Simulation summary

We ran GW (G0W0@PBE) on SeBr (Aea2) (at 6 GPa) and found that its calculated energy gap is 0.8 eV.
We ran PBE on Cd2Dy4FeLi (R-3m, no. 166) and found that its calculated energy gap is 0.0 eV.
When zinc-blende GaN (F-43m) (+2.25% uniaxial strain along [001]) is calculated with PBE0@PBE, the calculated energy gap is 3.3 eV. In the lab, unstrained GaN (cubic, F-43m) shows a band gap of 3.23 eV (300 K).
We ran rev-vdW-DF2 on MoSTe (R3m, no. 160) (under biaxial strain of +3.6% in the (0001) plane, other dimensions fixed) (remark: doubtful: the gap is so narrow that the bands may be crossed or inverted) and found that its calculated energy gap is 0.1 eV.
When In4S5Se (C2, no. 5) ((010) biaxial strain, ε = +2.4%) is calculated with PBE0 (remark: doubtful: the step to a band edge, which was taken from another method's bands, may not hold here), the calculated energy gap is 1.4 eV.
When RbPbI2Br (Pmmm) (at 2 GPa) is calculated with PBEsol, the calculated energy gap is 1.6 eV.
We ran HSE06 on strontium titanate (SrTiO3) (R3m, no. 160) and found that its calculated energy gap is 3.6 eV. In experiments on SrTiO3 (Pm-3m), the band gap is 3.2 eV (powder, photoelectrochemical photocurrent spectrum).
When CdCoF4 (Cmmm, no. 65) (opposite spins on successive (110) layers) is calculated with rSCAN, the calculated energy gap is 1.5 eV.
We ran PW91 on a nanosheet of BiGeS4Sb (+3.2% equibiaxial in-plane strain) and found that its calculated energy gap is 0.0 eV.
When LaLuO6ScY (R3, no. 146) is calculated with HSE06, the calculated energy gap is 5.6 eV.
We ran HSE06@PBE on HfSi5C6 (P3m1) and found that its calculated energy gap is 1.9 eV.
When C7Si6Sn (R3m, no. 160) ([0001] axis strained by +2.4%, remaining dimensions unchanged) is calculated with GFN1-xTB (tight binding), the calculated energy gap is 1.9 eV.
When a sheet of InGaSSe (-1.5% biaxial strain in its plane) is calculated with HSE06, the calculated energy gap is 2.4 eV.
When AsIn3P2 (P3m1, no. 156) is calculated with HSE06@PBE, the calculated energy gap is 1.1 eV.
When C15 NbCr2 (Fd-3m) (-1% biaxial strain in the (111) plane) is calculated with PBEsol, the calculated energy gap is 0.0 eV.
When Ba2CaO9Sn3 (P-3m1, no. 164) (lattice parameters set to Ba2CaTi3O9 values) is calculated with LDA, the calculated energy gap is 2.2 eV.